First-principles data

CSe2 [P42/mnm]; LDA (remark: doubtful); directionally averaged hole effective mass (harmonic mean): 1.002 m₀
monoclinic MgZnTiO$_4$ [Cm]; r2SCAN+rVV10 (remark: doubtful: it includes the strain energy of another functional's geometry); ΔH$_f$: -2.73 eV/atom
C4H2N4S4 [C2/c], at 3 GPa; HSE06+D3; longest H–neighbour distance in the first coordination sphere: 1.082 Å; volumetric strain: -16.15 %
NiAs-type BeTe [P63/mmc]; HSE03; D(E) averaged from about 0.2 eV below to about 0.2 eV above E$_F$: 0.112 states/eV per atom
monoclinic GaBiTa$_2$O$_8$ [Cm], lattice parameters set to InGaTa$_2$O$_8$ values; r²SCAN (remark: doubtful); average electron effective mass: 2.73 m₀
tetragonal CuGaCl$_4$ [I$\bar{4}$]; HSE; theoretical band gap: 3.95 eV
monoclinic Ga$_2$Se$_3$S$_2$ [Cm]; HSE; ΔH$_f$: -0.45 eV/atom
fcc argon; HSE06+D3 (remark: doubtful: two programs disagree under rVV10); a: 5.546 Å; avg. NN distance r$_{NN}$: 3.922 Å; minimum distance from Ar to its nearest neighbors: 3.922 Å; longest Ar–neighbour distance in the first coordination sphere: 3.922 Å [experiment: a = 5.316 Å (α, fcc, solid below -189.35 C)]
rhombohedral Li$_3$SbSSe$_3$ [R3m]; HSE; volume: 31.5 A^3/atom
monoclinic C$_3$H$_9$ClSn [P2$_1$/m], at p = 1 GPa; LDA (remark: doubtful); directionally averaged hole effective mass (harmonic mean): 2.659 m₀
hexagonal AsS$_2$ [P6$_3$/mmc]; LDA; D(E) averaged from about 0.2 eV below to about 0.2 eV above E$_F$: 0.486 states/eV per atom; total energy with respect to the C2/m structure: 305.4 meV atom⁻¹
tetragonal Ti$_2$CoPt$_2$CuAl$_2$ [P$\bar{4}$m2]; PET-OMat-S (machine-learned potential) (remark: not the ground state; without LO-TO splitting); highest optical phonon frequency at Γ: 315 1/cm
monoclinic AgCdGaTe$_3$ [Cc]; r²SCAN; average electron effective mass: 0.07 m₀
Bi4SSeTe4 [R3m], -1% uniaxial strain along [11-20]; r2SCAN+rVV10; theoretical band gap: 0.32 eV
cubic PtAg$_3$ [Pm$\bar{3}$m], under +1.2% shear between [001] and [110]; HSE; D(E) averaged from about 0.2 eV below to about 0.2 eV above E$_F$: 0.248 states/eV per atom; average Fermi velocity: 11.47 10⁵ m/s
monoclinic Pb$_2$ZnO$_2$Cl$_2$ [C2/m]; r2SCAN+rVV10; average electron effective mass: 0.45 m₀
HfNi6Al [Amm2]; MACE-MPA-0 (machine-learned potential); lowest Γ-point phonon frequency excluding acoustic modes (imaginary reported as negative): 83.33 1/cm
GaAl6P2As5 [Imm2]; PET-OMAD-S (machine-learned potential); lowest Γ-point phonon frequency excluding acoustic modes (imaginary reported as negative): 52.25 1/cm
orthorhombic TaTi$_2$ [Cmmm]; r2SCAN-L (remark: doubtful: it includes the strain energy of another functional's geometry); ΔH$_f$: 0.12 eV/atom
tetragonal LaMn$_2$GeSi [I4mm], biaxially strained by +0.5% in the (001) plane; GGA-PBEsol; a: 4.002 Å; c: 10.63 Å; ρ: 6.819 g/cm3; avg. NN distance r$_{NN}$: 2.521 Å; minimum distance from Ge to its nearest neighbors: 2.419 Å; longest Ge–neighbour distance in the first coordination sphere: 2.419 Å
orthorhombic W$_2$Ru [Cmcm]; r²SCAN; volume: 15.2 A^3/atom
hexagonal CaGaAsO [P6$_3$mc]; r²SCAN; directionally averaged hole effective mass (harmonic mean): 0.235 m₀
monoclinic silica (SiO$_2$) [C2/m]; HSE; theoretical smallest valence-to-conduction band gap at the same k-point: 8.053 eV [experiment: SiO2 (P42/mnm): optical gap 8.75 eV (single crystal, 290 K, optical absorption threshold)]
GaSbO4 [Pnc2]; HSE; theoretical band gap: 3.15 eV
cubic VMn$_2$ [Fd$\bar{3}$m]; GGA-PBEsol; volume: 11.4 A^3/atom
W3Cr2 [P4/mmm]; PET-OMat-S (machine-learned potential) (remark: without LO-TO splitting); highest optical phonon frequency at Γ: 317 1/cm
tetragonal La$_4$CoBi$_2$ [I4/mmm]; r²SCAN; a: 4.997 Å; c: 18.04 Å; ρ: 7.611 g/cm3; avg. NN distance r$_{NN}$: 2.909 Å; minimum distance from Bi to any other atom: 3.378 Å
tetragonal ZnY$_2$GeN$_4$ [I$\bar{4}$2m]; LDA (remark: without LO-TO splitting); highest optical phonon frequency at Γ: 673 1/cm
SiCl4 [I-43m]; r2SCAN0; theoretical band gap: 8.36 eV
MnFe7 [Im-3m]; GGA-PBEsol; magnetic moment: 1.96 μB per atom
orthorhombic Ga$_2$AlAs$_3$ [F222]; r²SCAN (remark: doubtful: it includes the strain energy of another functional's geometry); ΔH$_f$: -0.01 eV/atom
SnAu [Pm-3m]; r²SCAN; volume: 21.7 A^3/atom [experiment: SnAu (P63/mmc): volume 22.35 Å³/atom (diffraction)]